Calculated properties

Formula, Space group, Case, Method, Remark, Result, lab value
4H-carborundum, "P6₃mc, No. 186", -1% uniaxial strain along [11-20], Tersoff (force field), without LO-TO splitting, highest phonon wavenumber at q = 0 (without LO–TO splitting) 990 cm^-1, "unstrained SiC (3-layer polytype, F-43m): highest zone-centre phonon = 795 cm⁻¹ (Raman)"
YScGa₂O₆, "P2₁/c, No. 14", -, PBEsol, -, me* 0.38 mₑ, -
GeSb₂STe₃, -, "nanosheet, +1.6% uniaxial strain along a shortest lattice vector", r²SCAN, doubtful, electron affinity (EA) 4.21 eV, -
MgMnZnN₃, "Cc, No. 9", "+2.4% biaxial strain in the (100) plane, other dimensions held", PBE, -, mean distance to the closest neighbouring atom 1.884 Å; smallest first-neighbour distance of magnesium 2.112 Å; longest Mg–neighbour distance in the first coordination sphere 2.162 Å, -
HfTa₂Si₆, "C222, No. 21", -, SCAN, -, "near-Fermi-level density of states (DOS, window half-width ≈ 0.2 eV) 0.203 states/eV per atom", -
HfVTaN3, P3m1, -, LDA, -, theoretical band gap 0.00 eV, -
Pr₂TiAlO₆, "R-3, No. 148", "+1% uniaxial strain along [0001], other dimensions held", r²SCAN, -, theoretical band gap 0.00 eV, -
Ga₃PAs₂, "I-4m2, No. 119", -, PET-OMAD-S (machine-learned potential), -, c44 50.11 GPa; νH 0.263; Vickers hardness (empirical model) 5.807 GPa; longitudinal acoustic velocity (polycrystalline average) 4.917 km s⁻¹; vt (polycrystal) 2.787 km s⁻¹; elastic Debye temperature θD 330.3 K, -
cubic titanium disulphide, -, +0.75% biaxial strain in the (001) plane, PET-OMAD-S+D3(BJ) (machine-learned potential), -, strain-induced change in total energy 0.516 meV atom⁻¹; mean biaxial stress (tension positive) 0.626 GPa, -
silicon(IV) oxide, "P6₂22, No. 180", -0.8% biaxial strain in the (10-10) plane, non-SCC DFTB (tight binding), -, strain-induced change in total energy 1.129 meV atom⁻¹; mean biaxial stress (tension positive) -1.742 GPa, -
Hf₂W₂CN₃, "P-6m2, No. 187", -, PET-OMat-S (machine-learned potential), -, formation energy -0.72 eV/atom, -
fcc titanium, -, -0.8% uniaxial strain along [110], PET-OMat-S (machine-learned potential), -, strain-induced change in total energy 0.339 meV atom⁻¹; uniaxial stress (tension positive) -0.800 GPa, -
TiTaNbN₃, "Imm2, No. 44", +1% uniaxial strain along [010], PBEsol, -, theoretical band gap 0.00 eV, -
W₄Se₇Te, "P3m1, No. 156", +3% biaxial strain in the (0001) plane, PET-MAD-S 1.6+D3(BJ) (machine-learned potential), -, mean atomic volume 22.4 Å³/atom, -
BN, P-6m2, -1% biaxial strain in the (0001) plane, LDA, -, strain-induced change in total energy 6.218 meV atom⁻¹; mean biaxial stress (tension positive) -11.70 GPa, -
GeSi₂N₄, "I-42d, No. 122", -, PBE, doubtful, formation energy -0.59 eV/atom, -